At the HSEsol level, BaMnF₄ in Cmc2₁ shows a local spin moment on Mn of 4.18 Bohr magnetons. As measured, it has an ordered moment of 4.8 μB (for Mn, neutron diffraction).
According to LDA, ilmenite-type MnTiO₃ has a local spin moment on Mn of 3.66 Bohr magnetons. Measurements on it find an ordered moment of 4.55 μB (I, for Mn, neutron diffraction).
At the r2SCAN+D4 level, Pb₂MnO₄ in P4̄2₁c shows a local spin moment on Mn of 2.46 Bohr magnetons.
At the HSEsol level, BaMn₂As₂ in I4/mmm shows a local spin moment on Mn of 4.17 Bohr magnetons. Measurements on it find an ordered moment of 3.88 μB (tetragonal ThCr2Si2-type, for Mn, 10 K, neutron powder diffraction).